Simulation summary

Q: What does PBE+D3(BJ) give for TiV3S4Se4 (No. 187)?
A: The ΔHf is -0.91 eV atom⁻¹.

Task: estimate the GGA-PBE result for AgCo3 (Pmmm).
Answer: magnetic moment 1.25 μ_B/atom

Q: What does PET-OMAD-S (machine-learned potential) give for CoPdSi4 (No. 123) (+1.5% biaxial strain parallel to (001)) (remark: without LO-TO splitting)?
A: The highest phonon wavenumber at q = 0 (without LO–TO splitting) is 389 1/cm.

Task: estimate the LDA result for Ti2P2As3Cl3 (No. 8).
Answer: average volume per atom 19.8 Å³ per atom

Q: What does SCAN give for CaMgOS (Pmmm)?
A: The me* is 0.29 m₀.

Task: estimate the GGA-PBE result for Sn3Cu5Pd4 (No. 156) (lattice fixed to that of Ni4Cu5Sn3).
Answer: near-Fermi-level density of states (DOS, window half-width ≈ 0.4 eV) 0.314 states/eV per atom

Q: What does LDA give for a two-dimensional structure of ReMoSe4?
A: The electron work function is 4.52 eV.

Q: What does LDA give for FeS (No. 129) (+1.6% biaxial strain in (001), no Poisson relaxation) (remark: doubtful: differences from other cells or methods may come from unequal k-meshes, smearings or other settings; without LO-TO splitting)?
A: The highest phonon wavenumber at q = 0 (without LO–TO splitting) is 420 1/cm.

Q: What does MS2 give for a two-dimensional structure of Bi5SbSeTe8 (+2% in-plane biaxial strain)?
A: The computed E_gap is 0.63 eV.

Task: estimate the GGA-PBE result for SnPbS2 (No. 8) (-3% biaxial strain parallel to (010)).
Answer: average volume per atom 25.4 Å³ per atom

Q: What does r²SCAN give for a two-dimensional structure of W2Se3S?
A: The minimum optical phonon frequency ω_min at the Γ point (imaginary modes negative) is 105.0 1/cm.

Task: estimate the PBE+D3(BJ) result for BiSbSe2Te (No. 10).
Answer: me* 0.12 m₀

Task: estimate the CHGNet 0.3.0 (machine-learned potential) result for Ti2VCN2 (C2/m) (-1.5% biaxial strain in the (100) plane, other dimensions held).
Answer: strain energy per atom 7.392 meV/atom and average in-plane stress (tensile positive) -8.564 GPa

Q: What does GGA-PBEsol give for AlRh (No. 156)?
A: The average volume per atom is 14.2 Å³ per atom.

Q: What does PW91 give for Al2Hf4CN (No. 164)?
A: The near-Fermi-level density of states (DOS, window half-width ≈ 0.2 eV) is 0.361 states/eV per atom.

Task: estimate the LDA result for Al2GaNi9 (No. 123) (+3% axial strain in the [100] direction) (remark: doubtful).
Answer: near-Fermi-level density of states (DOS, window half-width ≈ 0.4 eV) 0.903 states/eV per atom and DOS spin polarization near EF -11.43 %

Q: What does GGA-PBE give for SnGeSi2O8 (P1) (+0.5% biaxial strain in the (001) plane)?
A: The strain energy per atom is -0.073 meV/atom and the average in-plane stress (tensile positive) is 0.163 GPa.

Task: estimate the r²SCAN result for a two-dimensional structure of Sb2Se2Te (-3% in-plane biaxial strain).
Answer: mean nearest-neighbour distance 2.852 angstrom, thickness between the outermost atoms 7.343 angstrom, min. Se–1NN distance 2.782 angstrom and longest Se–neighbour distance in the first coordination sphere 2.782 angstrom

Q: What does GGA-PBE give for CoInK2F6 (No. 225)?
A: The magnetic moment is 0.22 μ_B/atom.

Task: estimate the GGA-PBEsol result for CsNaMgSe2 (P-4m2).
Answer: minimum optical phonon frequency ω_min at the Γ point (imaginary modes negative) -48.75 1/cm, orientationally averaged electronic relative permittivity εr,∞ 4.783 and directionally averaged long-wavelength refractive index 2.187

Q: What does GGA-PBEsol give for NbZrHf2N4 (No. 156) (pressure: 5 GPa)?
A: The lattice parameter a is 3.051 angstrom, the c is 11.34 angstrom, the D_calc is 10.84 g cm⁻³, the mean nearest-neighbour distance is 2.242 angstrom and the average nearest-neighbor distance at the 6-coordinate Nb site is 2.250 angstrom.

Q: What does GGA-PBE give for Pt2FeCuF12 (No. 2)?
A: The average volume per atom is 13.8 Å³ per atom.

Task: estimate the r²SCAN result for GeSi2 (No. 156).
Answer: computed Eg (direct) 1.434 eV

When WSSe (P3m1) is measured, the optical gap is 1.89 eV (film, 1 layer, 4 K, reflectance contrast and photoluminescence).
Task: estimate the B3LYP result for WSSe (No. 164) (-1.5% axial strain in the [11-20] direction).
Answer: computed E_gap 1.72 eV

Q: What does MACE-MPA-0 (machine-learned potential) give for In2MgSbP (No. 186)?
A: The average volume per atom is 26.9 Å³ per atom.

Task: estimate the PET-OMat-S (machine-learned potential) result for NaBS2 (No. 160).
Answer: ΔHf -0.31 eV atom⁻¹

Q: What does LDA give for CuPt-ordered GaInAs2 (No. 160)?
A: The bulk modulus B0 is 64 GPa.

Q: What does r²SCAN give for GaInYN3 (No. 12) (lattice fixed to that of YInAlN3)?
A: The hole effective mass (harmonic mean over directions) is 0.659 m₀.

Q: What does HSE06@PBE give for jadeite (NaAlSi2O6) (C2/c) (-0.75% biaxial strain in the (001) plane)?
A: The computed E_gap is 7.55 eV.

Q: What does GGA-PBE give for SnSi3O8 (Immm) (-3% biaxial strain in the (001) plane)?
A: The longest O–neighbour distance in the first coordination sphere is 2.026 angstrom and the strain perpendicular to the (001) plane is 0.936 %.

Task: estimate the PBE+D3(BJ) result for SnSiO4 (No. 5) (-2.4% biaxial strain parallel to (010)) (remark: doubtful).
Answer: hole effective mass (harmonic mean over directions) 5.259 m₀

Q: What does GGA-PBEsol give for a two-dimensional structure of MoS2?
A: The mean nearest-neighbour distance is 2.391 angstrom, the thickness between the outermost atoms is 3.118 angstrom, the lattice parameter a is 3.140 angstrom and the average nearest-neighbor distance at the 6-coordinate Mo site is 2.391 angstrom.